DFT results

compound & space group & system & method & remark & result & experiment \\
\hline
Al2SeS & Pmn21 & - & HSE06@PBE & - & calculated band gap 2.51 eV & - \\
Bi1 Hf2 K1 O6 & Amm2 & at 10 GPa & PBE & - & calculated band gap 3.77 eV & - \\
Rb2AgMnF6 & Fm-3m & - & RPBE & doubtful: it includes the strain energy of another functional's geometry & formation energy -2.21 eV/atom & - \\
O2 Sn1 Zn1 & P4mm & - & PBE+D3(BJ) & doubtful & electron effective mass 0.32 m_e & - \\
Hf1 Mo2 N4 Zr1 & Pmm2 & - & r2SCAN & - & density of states within about 0.2 eV of the Fermi level 0.246 states/eV per atom & - \\
Fe2 Ni1 Pt1 & Cmmm & - & PET-OMat-S (machine-learned potential) & - & volume 12.7 Å³/atom & - \\
Ba8 Bi4 F1 N1 & C2/m & +1% uniaxial strain along [001], other dimensions held & LDA & - & energy relative to the unstrained cell 0.773 meV/atom; uniaxial stress, positive in tension 0.692 GPa & - \\
Mo1 Nb1 O4 & Pmn21 & - & PBE & - & density of states within about 0.4 eV of the Fermi level 0.459 states/eV per atom & - \\
Al1 La1 Nb1 O6 Pb1 & F-43m & - & PBE+rVV10L & - & density of states within about 0.2 eV of the Fermi level 0.528 states/eV per atom & - \\
BiSbSe2Te & - & sheet, +1% biaxial strain in its plane & PBEsol & - & ionization potential 5.65 eV & - \\
FeOsO4 & C2/m & - & PBE+U & - & magnetic moment 0.63 μB/atom & - \\
Al2PSb & P-4m2 & +1.2% uniaxial strain along [100] & rev-vdW-DF2 & - & lowest optical phonon at the zone centre (negative if imaginary) 97.35 cm⁻¹ & - \\
C5 Eu2 Ho2 & Pbam & - & PBE+U & - & formation energy -0.01 eV/atom & - \\
fcc Co & - & spins ferromagnetic & PBE & - & magnetic moment 1.62 μB/atom & Co (close-packed cubic, Fm-3m): saturation moment per atom 1.7 μB \\
PtTe2 & - & sheet & rSCAN & - & electron affinity 4.14 eV & - \\
SnPt3S4Se4 & P2/m & - & rev-vdW-DF2 & doubtful: it includes the strain energy of another functional's geometry & formation energy -0.39 eV/atom & - \\
Gd1 Ni5 & P6/mmm & -3% uniaxial strain along [11-20] & PBEsol & - & magnetic moment 1.36 μB/atom & unstrained Gd1 Ni5 (CaCu5 type, P6/mmm): saturation moment per atom 1.02 μB \\
Al1 Ga1 N2 & R3m & +4.5% shear strain between [11-20] and [1-100] & PBE0@PBE & - & calculated smallest direct gap 4.491 eV & - \\
Al1 As1 Ga1 N1 & R3m & on the lattice of GaAlNSb & vdW-DF-cx & - & calculated band gap 0.00 eV & - \\
Ag2Cu3InSn2 & Pm & +3% shear strain between [001] and [010] & WC & - & density of states within about 0.2 eV of the Fermi level 0.330 states/eV per atom & - \\
Mg2 O3 Zn1 & Immm & - & GLLB-SC & - & electron effective mass 0.37 m_e & - \\
Au1 Sn1 & P63/mmc & - & PBE & - & density of states at the Fermi level 0.420 states/eV per atom & - \\
24R-SiC & R3m & - & PET-MAD-S 1.6 (machine-learned potential) & - & formation energy -0.34 eV/atom & SiC (F-43m): formation enthalpy -73.1 kJ/mol (give or take 0.033, at 298 K) \\
P2 S6 Zr1 & Fdd2 & - & PET-MAD-S 1.6 (machine-learned potential) & - & shear modulus (Hill average) 4.75 GPa; Young's modulus (Hill average) 12.50 GPa; Poisson's ratio (Hill average) 0.316; longitudinal speed of sound in a polycrystal 2.785 km/s; transverse speed of sound in a polycrystal 1.444 km/s; elastic Debye temperature 158.5 K & - \\